Compound; Symmetry; System; Functional; Remark; Result; experimental value
Zn4MnSe5; R3m; (11-20) surface plane, t_film = 6.1 Å; r2SCAN; -; "average nearest-neighbour interatomic distance 2.412 Å; height difference between the highest and lowest nuclei in the film 4.453 Å; min. internuclear distance 2.378 Å"; -
ordered LiCd0.5Zn0.5P; R3m; (11-20) surface plane, t_film = 4.2 Å; PBE; -; calculated E_g (direct) 1.425 eV; -
HfThSi2O8; I-4m2; -; LDA; -; "longitudinal sound velocity v_l (polycrystalline) 6.714 km/s; aggregate shear-wave velocity V_S 3.378 km/s; Debye temperature derived from elastic moduli 495.9 K"; -
Hf3SSe3Te2; Cm; two-dimensional crystal, 2-layer slab; rev-vdW-DF2; doubtful; electron affinity 5.01 eV; -
CdLi2GeSe4; I-42m; -; HSE06; -; "calculated max. energy gap near E_F 2.475 eV; calculated highest occupied to lowest unoccupied eigenvalue gap 2.475 eV"; CdLi2GeSe4 (Pna21): band gap 2.5 eV (powder, diffuse reflectance)
Cu4ScY3; Im-3m; -; LDA; doubtful: the cell and its end members may not have kept one structure; ΔH_mix relative to YCu (Pm-3m) and ScCu (Pm-3m) 20.42 meV per atom; -
AlInO3; R3m; -; r2SCAN; -; "calculated max. energy gap near E_F 2.889 eV; calculated highest occupied to lowest unoccupied eigenvalue gap 2.889 eV"; -
Mo2Nb; P-3m1; (10-10) surface plane, t_film = 10.5 Å; PBE; doubtful: the cells may differ in a second way, such as a distortion that only some of them made, so their differences needn't come from the stated change; work function φ 4.20 eV; -
Al2CuAg2; C2/m; -; PET-OMat-S (machine-learned potential); -; "modulus of rigidity (Hill average) 23.08 GPa; VRH Young's modulus 64.06 GPa"; -
GaInS3; R3c; (11-20) surface plane, t_film = 9.5 Å; PBEsol; -; ionisation energy 6.48 eV; -
Sc2InAlN4; C2/m; (010) surface, 7.9 Å film; PBE; -; "average nearest-neighbour interatomic distance 2.057 Å; height difference between the highest and lowest nuclei in the film 6.384 Å; min. internuclear distance 1.898 Å"; -
ordered Sc0.4In0.4Al0.2N; C2/m; -; mBJ; -; "calculated max. energy gap near E_F 2.406 eV; calculated highest occupied to lowest unoccupied eigenvalue gap 2.406 eV"; -
PbFCl-type SrFCl; -; (100) surface plane, t_film = 4.2 Å; r2SCAN+D3(BJ)-ATM+SOC; -; ionisation energy 8.11 eV; -
In2SiS; R3m; (11-20) surface plane, t_film = 6.4 Å; r2SCAN+rVV10; -; calculated bandgap 0.50 eV; -
BiFe2V2Sb; P-4m2; -; r2SCAN; -; "ρ 9.166 g/cm3; average nearest-neighbour interatomic distance 2.513 Å; mean Sb–neighbor distance (4 nearest neighbors) 2.498 Å; mean Bi–neighbor distance (4 nearest neighbors) 2.543 Å"; -
Al2GaSbAs2; I-4m2; (100) surface plane, t_film = 8.4 Å; PBE+D3; -; calculated E_g (direct) 1.033 eV; -
CeNi2B2C; I4/mmm; -; r2SCAN; -; average DOS within approximately ±0.2 eV of the Fermi level 0.900 states/eV per atom; -
lead fluoride; P41212; (001) surface plane, t_film = 10.0 Å; PBEsol; -; ionisation energy 6.29 eV; -
ordered Sc0.6Al0.4N; C2/m; -; PBEsol; -; min. internuclear distance 2.077 Å; -
ordered Sc0.5Al0.5N; P3m1; neutral missing Sc atom (v_Sc), calculated in a cell of 36 atoms; PBEsol0; -; "calculated max. energy gap near E_F 2.325 eV; calculated highest occupied to lowest unoccupied eigenvalue gap 1.655 eV; net spin magnetic moment per cell 3 Bohr magnetons; maximum site-projected spin moment 0.558 Bohr magnetons"; -
NbTa2Ti3C6; C2/m; (100) surface plane, t_film = 9.3 Å; r2SCAN; -; average DOS within approximately ±0.2 eV of the Fermi level 0.422 states/eV per atom; -
AlGaInP3; Imm2; (010) surface plane, t_film = 4.0 Å; PBEsol; -; electron affinity 3.88 eV; -
alpha-quartz silica; -; H incorporated on the O sublattice (H_O), 1 out of 18; PBEsol; -; net spin magnetic moment per cell 1 Bohr magnetons; -
VHfSe4; P2/m; two-dimensional crystal, thickness 1 layer; PBEsol; -; net magnetization 0.19 μ_B/atom; -
NiFeMn; P3m1; -; PBEsol; -; "average DOS within approximately ±0.4 eV of the Fermi level 1.402 states/eV per atom; modulus of rigidity (Hill average) 143.1 GPa; VRH Young's modulus 366.8 GPa; C11 525.1 GPa; C12 196.3 GPa; C13 130.0 GPa"; NiFeMn (alloy, Fm-3m): shear modulus 76.1 GPa (293 K)
B3As2Sb; Imm2; (100) surface plane, t_film = 3.5 Å; LDA; -; surface energy γ 1.26 J m⁻²; -
Y2MgC2; P-6m2; (11-20) surface plane, t_film = 7.5 Å; LDA; -; electron affinity 3.01 eV; -
ScGaN2; P3m1; (11-20) surface, 8.5 Å film; PBEsol; doubtful: it includes the strain energy of another functional's geometry; surface energy γ 1.52 J m⁻²; -
NbWTe2Se2; -; sheet; r2SCAN; doubtful: it includes the strain energy of another functional's geometry; ΔE_mix vs. isostructural 2D NbWSe4 and 2D NbWTe4 15.89 meV per atom; -
ordered PbSnS1.5Se0.5; P1; -; PBEsol; -; "a-axis lattice constant 4.144 Å; unit cell dimension b 7.174 Å; c-axis lattice parameter 7.184 Å"; -
β-Si3N4; P63/m; (0001) surface, 5.8 Å film; PET-OMat-S (machine-learned potential); -; surface energy γ 2.61 J m⁻²; Si3N4 (phase not stated): mean surface energy 1.8 J/m² (powder, clean, not oxidised)
rock-salt nickel oxide; -; (001) surface plane, t_film = 6.3 Å; PBE; "not the ground state; doubtful"; "average DOS within approximately ±0.2 eV of the Fermi level 0.832 states/eV per atom; spin polarisation of the electronic states near the Fermi level -13.92 %"; -